Computed values

At the DFT (r2SCAN) level, the (110) surface of half-Heusler HfRhAs (F-43m) (8.5 Å film) shows a mean distance to the nearest neighbour of 2.551 Å, a distance between the film's outermost nuclei of 6.532 Å and a shortest distance between two atoms of 2.501 Å. At the SevenNet-l3i5 (machine-learned potential) level, Re substituting for Pd (site 1 of 2) in D022 TaPd3 (I4/mmm) (1 in 27) shows a substitution energy of 1.2 eV. According to PET-MAD-S 1.6 (machine-learned potential), a (100)-oriented surface of RbNaO (P4/nmm) (6.1 Å film) has a surface energy of 0.5 J/m². At the DFT (r2SCAN) level, Ga_{Zn} in MgAgZn2 (I4/mmm) (1 in 16) shows a substitution energy of 0.1 eV. At the optPBE-vdW level, a (11-20)-oriented surface of Ni2Ag2In5Bi (P3m1) (9.0 Å film) (remark: doubtful: it includes the strain energy of another functional's geometry) shows a surface energy of 0.5 J/m². At the PET-OMat-S (machine-learned potential) level, a (100)-oriented surface of ScPdAg (I4mm) (8.5 Å film) shows a surface energy of 1.4 J/m². At the rMS-RPBEl level, a sheet of CrSeBr (P3m1) (2 layers) shows a largest spin moment on one atom of 3.173 μB. According to DFT (r2SCAN), a (10-10)-oriented surface of Y6Ga2Al (P-62m) (6.7 Å film) has a surface energy of 1.1 J/m². According to DFT (r2SCAN), a (100)-oriented surface of LaAg4Al2 (I4/mmm) (10.4 Å film) has a mean distance to the nearest neighbour of 2.780 Å, a distance between the film's outermost nuclei of 9.649 Å and a shortest distance between two atoms of 2.678 Å. According to r2SCAN+D3(BJ), TaPtTe5 (Cmcm) has a lattice constant a of 3.736 Å, a lattice constant b of 13.54 Å and a lattice constant c of 15.50 Å. According to GAM, V_{Ni}⁰ (site 1 of 5) in MoNi14Ga (P4/mmm) (32-atom cell) has a density of states within about 0.4 eV of the Fermi level of 1.226 states/eV per atom, a spin polarisation near the Fermi level of -55.68 %, a net spin moment of the cell of 10.49 μB and a largest spin moment on one atom of 0.848 μB. According to r2SCAN+D3(BJ), V_{Pt}⁰ (13-fold site) in SrCaPt8B2 (P-31m) (36-atom cell, from the pure elements) has a formation energy of 2.0 eV. According to DFT (LDA), the (0001) surface of Fe (R-3m) (19.3 Å film) has a density of states within about 0.2 eV of the Fermi level of 1.350 states/eV per atom. At the PET-MAD-S 1.6 (machine-learned potential) level, Si_{Rh}⁰ in Zr2Rh3Si (R-3m) (24-atom cell, from the pure elements) shows a formation energy of 0.4 eV. At the r2SCAN+D3(BJ)-ATM level, V_{In}⁰ (site 5 of 6) in In6PAs4Sb (P3m1) (36-atom cell, from the pure elements) shows a formation energy of 2.2 eV. According to BEEF-vdW, a (001)-oriented surface of YCo4Sn2Ge4 (I-42m) (12.5 Å film) (remark: doubtful: the average over energy may be far from the value at the Fermi level itself, and can even change the other way) has a density of states within about 0.2 eV of the Fermi level of 0.633 states/eV per atom. According to DFT (r2SCAN), delafossite SmCuO2 has a volume of 17 Å³ per atom. When it is measured, the volume is 16.51 Å³/atom (diffraction). According to DFT (r2SCAN), Pt substituting for Ir (site 1 of 2) in Sc2Ir3Rh3B4 (P2/m) (1 in 6) has a lattice constant a of 5.321 Å, a lattice constant b of 3.093 Å, a lattice constant c of 9.307 Å, a mean distance from the doped site to its 4 nearest neighbours of 2.211 Å and a change in volume per atom of 0.448 %. At the DFT (r2SCAN) level, S_{N} (site 3 of 7) in Y2Sc3In2N7 (R3m) (1 in 21) shows a lattice constant a of 3.338 Å, a lattice constant c of 56.30 Å, a mean distance from the doped site to its 6 nearest neighbours of 2.556 Å and a change in volume per atom of 2.257 %. At the hybrid DFT (HSE06) level, a (11-20)-oriented surface of BaCaS2 (P63/mmc) (6.2 Å film) shows a theoretical smallest direct gap of 2.677 eV. At the DFT (r2SCAN) level, a (10-11)-oriented surface of Mo3N2 (R-3m) (7.3 Å film) shows a density of states within about 0.2 eV of the Fermi level of 0.505 states/eV per atom. At the PET-MAD-S 1.6 (machine-learned potential) level, the (100) surface of Na2CdSiSe4 (I-4) (10.0 Å film) shows a surface energy of 0.3 J/m². According to MN15-L, Cs4MgP2 (R-3m) (remark: doubtful: the gap is so narrow that the bands may be inverted) has a hole mass (harmonic mean over directions) of 1.712 m_e. According to DFT (r2SCAN), Zn2ZrTiSn2O10 (Cm) has a mean electron effective mass of 2.22 electron masses. According to DFT (PBEsol), Pb_{Al} (site 2 of 3) in Ti2CuAl3 (P3m1) (8.33% Pb) has a density of states within about 0.4 eV of the Fermi level of 0.750 states/eV per atom. According to DFT (LDA), the (101) surface of SrGaAlSe4 (P4/nbm) (12.0 Å film) has a theoretical smallest direct gap of 1.807 eV. According to r2SCAN+rVV10, Mg_{Ni}⁰ in MgNi (P63/mmc) (36-atom cell) has a density of states within about 0.4 eV of the Fermi level of 0.664 states/eV per atom. According to GW (G0W0@r2SCAN), In2GaTeSe2 (Cm) has a theoretical smallest direct gap of 1.472 eV. At the DFT (LDA) level, the (100) surface of In4PAs2Sb (I-42m) (9.2 Å film) (remark: doubtful: it includes the strain energy of another functional's geometry) shows a surface energy of 1.0 J/m². According to DFT (PBEsol), F_{O} (site 7 of 8) in HfTiGe2O8 (Pm) (1 in 32) (remark: doubtful: the moment doesn't fit the electron count, so bands are partly filled on this k-mesh) has a theoretical widest gap near the Fermi level of 1.852 eV and a theoretical gap between filled and empty levels of 0.000 eV. At the DFT (PBEsol) level, Pb_{In} (site 2 of 2) in Mg12RhIn3 (P4/mmm) (1 in 6) shows a substitution energy of 0.0 eV. According to PET-OMAD-S+D3(BJ) (machine-learned potential), NbV3O10 (Pm) (remark: doubtful: the cell and its end members may not have kept one structure) has an energy of mixing from V2O5 and Nb2O5 in the Pmmn structure of 14.74 meV/atom.